When GeSiO4 (space group I-4) (+2.25% biaxial strain parallel to (001)) is calculated with GW (G₀W₀@PBE), the calculated band gap is 7.5 eV.

We ran DFT-r2SCAN on NiAl2 (space group P-3m1) (+0.5% biaxial strain parallel to (0001)) and found that its density of states within about 0.2 eV of the Fermi level is 0.395 states/eV per atom, its energy relative to the unstrained cell is 0.558 meV/atom and its mean in-plane stress, positive in tension is 1.420 GPa.

Experimentally, unstrained LiF (Fm-3m) has a static permittivity of 8.81. When wurtzite LiF (space group P6_3mc) (+1% biaxial strain parallel to (0001)) is calculated with DFT-PBEsol, the static dielectric constant is 4.

We ran HSE06@PBE on CaMg2Bi2 (space group P-3m1) (+0.5% biaxial strain parallel to (0001)) and found that its calculated band gap is 1.1 eV.

When Ta4Ru2N3 (space group C2/m) (same cell size and shape as Ta4Nb2N3) is calculated with DFT (LDA), the density of states within about 0.2 eV of the Fermi level is 0.662 states/eV per atom.

Measurements on CePtSi2 (Cmcm) find an ordered moment of 0.45 μB (for Ce, averaged over a spin-density wave, at 0.3 K, by neutron diffraction, on a polycrystal). We ran DFT-PBE on CePtSi2 (space group Cmcm) (-0.5% biaxial strain parallel to (100)) and found that its spin polarisation near the Fermi level is 51.31 %, its largest spin moment on one atom is 0.316 μB, its energy relative to the unstrained cell is 0.636 meV/atom and its mean in-plane stress, positive in tension is -1.132 GPa.

When Sn3Si (space group P6_3mc) is calculated with GFN1-xTB (tight binding), the lowest optical phonon at the zone centre (negative if imaginary) is 19.04 cm⁻¹.

We ran DFT-PBE on NaCrO2 (space group C2/m) ([010]–[001] shear strain: +1.12%) and found that its magnetic moment is 0.0 μB per atom.

We ran PBE+U on Gd4GeSb7 (space group P1) and found that its magnetic moment is 0.0 μB per atom.

We ran PET-OMAD-S (machine-learned potential) on Sn3SiS8 (space group R-3m) and found that its bulk modulus is 46 GPa.

We ran DFT-PBEsol on a two-dimensional crystal of HfSe2 (-0.8% in-plane biaxial strain) (remark: without LO-TO splitting) and found that its highest zone-center phonon is 231 cm⁻¹.

We ran DFT-PBEsol on ScInN2 (space group R-3m) (+0.75% biaxial strain parallel to (0001)) and found that its energy relative to the unstrained cell is 1.688 meV/atom and its mean in-plane stress, positive in tension is 3.213 GPa.

When LaYGa2O6 (space group P4/mmm) is calculated with DFT-PBEsol, the electron effective mass is 0.54 electron masses.

In experiments on unstrained CdF2 (Fm-3m), the volume is 13.03 Å³/atom (diffraction). We ran DFT-PBE on fluorite CdF2 (space group Fm-3m) (+1.6% biaxial strain in the (111) plane) and found that its volume is 14 Å³ per atom.

We ran DFT-PBEsol on NaLaMn2O6 (space group P4/mmm) ([110] axis strained by +1.6%, remaining dimensions unchanged) (remark: not the ground state) and found that its magnetic moment is 0.6 μB per atom.

We ran DFT-PBE on FePtPdNi (space group Pmmm) (+2.4% biaxial strain in the (100) plane) and found that its magnetic moment is 1.2 μB per atom.

We ran DFT-PBEsol on a two-dimensional crystal of Mo4S6TeSe (+1.5% in-plane biaxial strain) (remark: doubtful) and found that its electron affinity is 4.6 eV.

Experimentally, unstrained HfO2 (P21/c) has a band gap of 5.9 eV. We ran GW (G₀W₀@PBE) on HfO2 (space group P42/nmc) (-3% biaxial strain in the (001) plane) and found that its calculated band gap is 6.3 eV.

When NbWMo2 (space group P2/m) (-1% biaxial strain parallel to (001)) is calculated with DFT-PBE, the volume is 16 Å³ per atom.

When TaWSSe3 (space group P3m1) is calculated with PBE+D3(BJ), the elastic constant C33 is 70.19 GPa, the elastic constant C44 is 15.62 GPa and the Poisson's ratio (Hill average) is 0.241.

We ran DFT-PBEsol on rock-salt NbC (space group Fm-3m) (-0.8% biaxial strain parallel to (001)) and found that its density of states within about 0.2 eV of the Fermi level is 0.354 states/eV per atom, its mean Fermi velocity is 8.284 10⁵ m/s, its energy relative to the unstrained cell is 3.921 meV/atom and its mean in-plane stress, positive in tension is -6.701 GPa.

Experiment gives NiSi (Pnma) a bulk modulus of 165 GPa (powder, 300 K, synchrotron X-ray diffraction in a diamond anvil cell). When B2 NiSi is calculated with BLYP, the bulk modulus is 158 GPa.

We ran SevenNet-0 (machine-learned potential) on MgCNi3 (space group Pm-3m) and found that its volume is 11 Å³ per atom.

We ran DFT-PBEsol on LT-TiPtGe (-1% biaxial strain parallel to (111)) and found that its energy relative to the unstrained cell is 3.339 meV/atom and its mean in-plane stress, positive in tension is -3.123 GPa.